DFT results

Formula	Symmetry	Functional	Result	measured
MgAl	#47	r²SCAN	density 2.258 g/cm^3; mean nearest-neighbour distance 2.968 Å; a-axis lattice constant 2.968 Å; b-axis lattice constant 2.972 Å; unit cell dimension c 4.274 Å; Al-site bond length averaged over the 11 nearest neighbours 2.987 Å	-
MgCdZnTe3	R3m	HSE	density 4.953 g/cm^3; mean nearest-neighbour distance 2.743 Å; a-axis lattice constant 4.509 Å; unit cell dimension c 33.42 Å; Te-site bond length averaged over the 4 nearest neighbours 2.770 Å	-
LiYSe2	I41/amd	r²SCAN	density 4.528 g/cm^3; mean nearest-neighbour distance 2.836 Å; a-axis lattice constant 5.671 Å; unit cell dimension c 11.57 Å; Se-site bond length averaged over the 6 nearest neighbours 2.855 Å	-
Hf4PtRh	#123	r²SCAN	density 14.80 g/cm^3; mean nearest-neighbour distance 2.845 Å; a-axis lattice constant 3.279 Å; unit cell dimension c 10.56 Å; Rh-site bond length averaged over the 8 nearest neighbours 2.832 Å	-
InB2P2Sb	#156	r²SCAN	density 4.841 g/cm^3; mean nearest-neighbour distance 2.170 Å; a-axis lattice constant 3.691 Å; unit cell dimension c 9.307 Å; In-site bond length averaged over the 4 nearest neighbours 2.461 Å	-
ordered Al0.5Ga1.5O3	#7	r²SCAN	density 6.060 g/cm^3; mean nearest-neighbour distance 1.911 Å; a-axis lattice constant 4.944 Å; b-axis lattice constant 5.063 Å; unit cell dimension c 8.783 Å; angle β between the conventional lattice vectors a and c 124.1 deg	-
antiperovskite Ce3InN	-	GGA-PBEsol	density 8.023 g/cm^3; mean nearest-neighbour distance 2.623 Å; a-axis lattice constant 4.844 Å; In-site bond length averaged over the 12 nearest neighbours 3.425 Å	a = 5.042 Å (cubic antiperovskite)
Zr2Nb	#139	r²SCAN	density 7.170 g/cm^3; mean nearest-neighbour distance 2.950 Å; a-axis lattice constant 3.489 Å; unit cell dimension c 10.48 Å; Zr-site bond length averaged over the 8 nearest neighbours 3.065 Å	-
OsSb2	Pnnm	r²SCAN	density 11.08 g/cm^3; mean nearest-neighbour distance 2.644 Å; a-axis lattice constant 5.967 Å; b-axis lattice constant 6.721 Å; unit cell dimension c 3.243 Å; Os-site bond length averaged over the 6 nearest neighbours 2.661 Å	density 11.291 g/cm³ (loellingite), a = 5.912, c = 3.196 Å (on the paper's own axes)
Sc4AsN3	#221	r²SCAN	density 4.429 g/cm^3; mean nearest-neighbour distance 2.405 Å; a-axis lattice constant 4.810 Å; mean bond length at the N site for 6-fold coordination 2.405 Å; mean bond length at the As site for 6-fold coordination 2.405 Å	-
Na2CaSiSe4	I-42m	r²SCAN	density 3.709 g/cm^3; mean nearest-neighbour distance 2.548 Å; a-axis lattice constant 7.335 Å; unit cell dimension c 7.155 Å; Ca-site bond length averaged over the 4 nearest neighbours 2.926 Å	-
Hf3SeS	#63	r²SCAN	density 10.35 g/cm^3; mean nearest-neighbour distance 2.649 Å; a-axis lattice constant 4.951 Å; b-axis lattice constant 16.91 Å; unit cell dimension c 4.956 Å; average Hf-site bond length (first coordination sphere) 2.864 Å	-